{"formula": "L12 CrPd₃", "xc": "LDA", "remark": "not the ground state", "near-Fermi-level density of states (DOS, window half-width ≈ 0.2 eV) [states/eV per atom]": 1.407, "mean Fermi velocity ⟨v_F⟩ [10⁵ m/s]": 2.466, "spin polarisation near the Fermi level [%]": 60.51, "maximum local spin moment [μ_B]": 2.556}
{"formula": "HfTi2O6", "sg": "P-31m", "xc": "AM05+U", "calculated band gap E_g [eV]": 2.97}
{"formula": "BeZn₃Te₄", "sg": "I4̄2m, #121", "xc": "PET-OMat-S+D3(BJ) (machine-learned potential)", "formation energy from the elements [eV per atom]": -0.37}
{"formula": "V₂Sn₃S₇Se₃", "sg": "P3m1, #156", "xc": "LDA", "magnetic moment [Bohr magnetons per atom]": 0.14}
{"formula": "Ba₂SrF₆", "sg": "Immm, #71", "xc": "r2SCAN", "ρ [g cm⁻³]": 4.735, "mean NN distance [Å]": 2.564, "unit-cell edge length a [Å]": 4.285, "cell length b [Å]": 6.078, "c-axis lattice parameter [Å]": 12.83, "⟨d_NN⟩ (Sr site, 8-fold coordination) [Å]": 2.548}
{"formula": "LiZrSe₂", "sg": "P3̄m1, #164", "case": "-0.75% uniaxial strain along [0001]", "xc": "HSE06", "remark": "without LO-TO splitting", "ω_max(Γ) [1/cm]": 332}
{"formula": "CsLi₂F₃", "sg": "Immm, #71", "xc": "r2SCAN", "atomic volume [Å^3/atom]": 13.4}
{"formula": "In₇As₂Sb₅", "sg": "R3m, #160", "xc": "MACE-MPA-0+D3(BJ) (machine-learned potential)", "lowest optical phonon frequency at Γ (imaginary shown as negative) [1/cm]": 19.31}
{"formula": "MnFe₂Ga₃", "sg": "Cmmm, #65", "xc": "r2SCAN", "ρ [g cm⁻³]": 6.776, "mean NN distance [Å]": 2.509, "unit-cell edge length a [Å]": 4.994, "cell length b [Å]": 8.800, "c-axis lattice parameter [Å]": 4.192, "⟨d_NN⟩ (Ga site, 6-fold coordination) [Å]": 2.540}
{"formula": "ordered Mg₀.₇₅Hg₀.₂₅O", "sg": "Pmmm, #47", "xc": "PBEsol", "incompressibility [GPa]": 148}
{"formula": "AlGaP2", "sg": "P-4m2", "case": "1 + 1 superlattice", "xc": "r2SCAN", "ρ [g cm⁻³]": 3.226, "mean NN distance [Å]": 2.367, "unit-cell edge length a [Å]": 3.867, "c-axis lattice parameter [Å]": 5.463, "mean Ga–neighbor distance (4 nearest neighbors) [Å]": 2.367, "mean Al–neighbor distance (4 nearest neighbors) [Å]": 2.367}
{"formula": "B3 BeSe", "case": "-1.6% biaxial strain in the (110) plane", "xc": "GFN1-xTB (tight binding)", "atomic volume [Å^3/atom]": 16.6}
{"formula": "monoclinic Ba₂BiSbO₆", "case": "+2% uniaxial strain along [100]", "xc": "r²SCAN+D3(BJ)-ATM+SOC", "atomic volume [Å^3/atom]": 15.8, "measured": "unstrained Ba2BiSbO6 (C2/m): volume 15.54 Å³/atom (diffraction)"}
{"formula": "Ga3PAs2", "sg": "I4/mmm", "case": "on the lattice of In3PAs2", "xc": "TM", "calculated band gap E_g [eV]": 0.00}
{"formula": "TaFeRh₂", "sg": "P4/mmm, #123", "case": "on the lattice of TaRuRh2", "xc": "PBEsol", "mean NN distance [Å]": 2.711, "⟨d_NN⟩ (Fe site, 12-fold coordination) [Å]": 2.721}
{"formula": "K2GaAlO4", "sg": "I-4", "xc": "MACE-MPA-0 (machine-learned potential)", "formation energy from the elements [eV per atom]": -2.34}
{"formula": "MgCdPbZnSe₄", "sg": "I4̄, #82", "case": "-1% uniaxial strain along [110]", "xc": "r2SCAN", "ε(0)": 10.4}
{"formula": "YHBrI", "sg": "P6₃mc, #186", "xc": "LDA", "remark": "without LO-TO splitting", "ω_max(Γ) [1/cm]": 1094}
{"formula": "Ti₄AuAsC₂", "sg": "P6̄m2, #187", "xc": "PBEsol", "formation energy from the elements [eV per atom]": -0.85}
{"formula": "RuB2", "sg": "Pmmn", "xc": "PBEsol+DMFT", "largest paramagnetic-state d-shell local moment at long times [μ_B]": 0.044, "largest instantaneous d-shell magnetic moment [μ_B]": 1.505, "quasiparticle mass enhancement": 1.074}
{"formula": "CaTa2O6", "sg": "C2/m", "xc": "r2SCAN", "Hill shear modulus [GPa]": 56.76, "VRH Young's modulus [GPa]": 144.9, "largest normal-mode wavenumber at the simulation cell's Brillouin-zone center [1/cm]": 863.6, "Poisson's ratio (Hill)": 0.277, "aggregate compressional wave velocity V_P [km/s]": 5.246, "transverse sound velocity v_t of the polycrystalline aggregate [km/s]": 2.915}
{"formula": "Ag₃Ge", "sg": "Pm3̄m, #221", "xc": "WC", "atomic volume [Å^3/atom]": 16.9}
{"formula": "Zr₆C₃N₂", "sg": "C2/m, #12", "xc": "r²SCAN+SOC", "formation energy from the elements [eV per atom]": -1.40}
{"formula": "rock-salt CdS", "sg": "Fm3̄m, #225", "case": "+2% biaxial strain in the (001) plane", "xc": "SCAN0", "calculated band gap E_g [eV]": 1.95, "measured": "unstrained CdS (wurtzite, P63mc): band gap 2.45 eV"}
{"formula": "V₂IrC", "sg": "R3m, #160", "case": "+1% uniaxial strain along [11-20], other dimensions held", "xc": "r2SCAN", "near-Fermi-level density of states (DOS, window half-width ≈ 0.2 eV) [states/eV per atom]": 0.513, "mean Fermi velocity ⟨v_F⟩ [10⁵ m/s]": 3.138, "elastic strain energy [meV per atom]": 1.868, "uniaxial stress (tension positive) [GPa]": 4.933}
{"formula": "NaNO2", "sg": "Imm2", "case": "at 10 GPa", "xc": "PBEsol+D3", "lowest optical phonon frequency at Γ (imaginary shown as negative) [1/cm]": 176.3}
{"formula": "ZrTi₂Ga₄", "sg": "I4/mmm, #139", "xc": "PBEsol", "atomic volume [Å^3/atom]": 16.2}
{"formula": "SnPbSi", "sg": "P3̄m1, #164", "xc": "HSE06", "atomic volume [Å^3/atom]": 31.5}
{"formula": "L21 GdPd₂In", "case": "-1% biaxial strain in the (001) plane", "xc": "PBEsol", "atomic volume [Å^3/atom]": 18.9, "measured": "unstrained GdPd2In (Fm-3m): volume 19.27 Å³/atom (diffraction)"}
{"formula": "Ir₁₀NiAg", "sg": "I4/mmm, #139", "xc": "r2SCAN", "atomic volume [Å^3/atom]": 14.2}
{"formula": "B₅N₂P₂As", "sg": "R3m, #160", "xc": "HSE06", "formation energy from the elements [eV per atom]": -0.18}
{"formula": "CsRb₃Au₂Bi₂", "sg": "Pm, #6", "xc": "r2SCAN", "atomic volume [Å^3/atom]": 41.0}